Calculated properties

At the MS-PBEl level, TiMn2Fe5 intermetallic (I4/mmm) (remark: doubtful) shows a DOS near E_F (about ±0.2 eV) of 0.753 states/eV per atom, a spin polarization near the Fermi level of 11.40 % and a maximum local spin moment of 1.845 Bohr magnetons.
According to HSE06+D3, CO2 (P42/mnm) (at 1 GPa) (remark: without LO-TO splitting) has a highest phonon wavenumber at q = 0 (without LO–TO splitting) of 2434 cm^-1. Experiment gives CO2 (alpha-CO2 (cubic), Pa-3) a highest zone-centre phonon of 2344 cm⁻¹ (film, 65 K, infrared transmission spectroscopy).
At the r2SCAN meta-GGA level, TaRhCoPt intermetallic (Pmmm) shows a volume per atom of 14.1 Å^3/atom.
According to DFT (PBEsol), cobalt gold nitride (Co3AuN) (P-4m2) (remark: not the ground state) has a ΔE_f of 0.01 eV/atom.
At the PET-OMAD-S (machine-learned potential) level, ZrPd6Ga (Amm2) (+1% biaxial strain in the (001) plane) shows a strain-induced change in total energy of 2.842 meV atom⁻¹ and a mean in-plane stress (negative in compression) of 2.992 GPa.
At the WC level, brannerite-type zinc metavanadate (under biaxial strain of +3% in the (010) plane) shows a calculated band gap of 2.35 eV. As measured, unstrained ZnV2O6 (C2/m) has a band gap of 2.09 eV (powder, diffuse reflectance).
At the HSE06 hybrid DFT level, In5GaSb6 (C222) shows a calculated E_g (direct) of 0.271 eV.
According to WC, aluminum tin telluride (Al2SnTe) (I-42d) (in the Al2SnSe lattice) has a m_h* (harmonic average over directions) of 0.313 mₑ.
According to HSEsol, magnesium platinum palladium antimonide (MgPt4PdSb) (P4/mmm) (under biaxial strain of -1.5% in the (001) plane) has a DOS near E_F (about ±0.2 eV) of 0.248 states/eV per atom.
At the HSE06 hybrid DFT level, barium strontium indium arsenide (Ba2SrIn2As4) (C2/m) (under biaxial strain of +0.8% in the (001) plane) shows a calculated band gap of 0.73 eV.
At the vdW-DF3-opt1 level, Sc4PdPt2Ga intermetallic (R-3m) shows a DOS near E_F (about ±0.2 eV) of 0.604 states/eV per atom.
According to PET-OMAD-S (machine-learned potential), In2AlP2As (P3m1) (under biaxial strain of -1.6% in the (0001) plane) has a volume per atom of 24.0 Å^3/atom.
According to rVV10, UAu2 intermetallic (Cmcm) (remark: doubtful: it includes the strain energy of another functional's geometry) has a ΔE_f of -0.14 eV/atom.
At the r2SCAN meta-GGA level, In2Sn7 intermetallic (P-31m) (under biaxial strain of -0.5% in the (0001) plane) shows a strain perpendicular to the (0001) plane of 0.312 %.
According to EAM (force field), Fe5Pt6Pd intermetallic (Cmmm) has a softest optical mode frequency at q = 0 (negative if unstable) of 73.82 cm^-1.
According to HSE06 hybrid DFT, Ru2As3Bi (Pm) has a calculated band gap of 0.45 eV.
According to r2SCAN meta-GGA, C (carbon) (C2/m) ([100] axis strained uniaxially by -1%) has a volume per atom of 6.0 Å^3/atom. Experiment gives unstrained C (Fd-3m) a volume of 5.67 Å³/atom (diffraction).
At the SevenNet-l3i5 (machine-learned potential) level, Na2TlPS4 (I-42m) shows a volume per atom of 25.8 Å^3/atom.
According to rVV10, Mn5Ga2Al intermetallic (I4/mmm) (remark: not the ground state) has a softest optical mode frequency at q = 0 (negative if unstable) of 156.9 cm^-1.
According to HSE06 hybrid DFT, Na2PtC6N6 (P-31m) (+1% biaxial strain in the (0001) plane) has a calculated band gap of 7.27 eV.
At the mTASK level, AlB4N5 (Imm2) shows an electron band mass of 0.36 mₑ.
According to TM, KBr3 (potassium tribromide) (R-3m) has a volume per atom of 45.5 Å^3/atom.
At the GFN1-xTB (tight binding) level, B7N3As2Sb2 (R3m) shows a DOS near E_F (about ±0.4 eV) of 0.088 states/eV per atom.
At the DFT-LDA level, C7H7NO2Te4 (P21/c) shows a calculated E_g (direct) of 0.792 eV.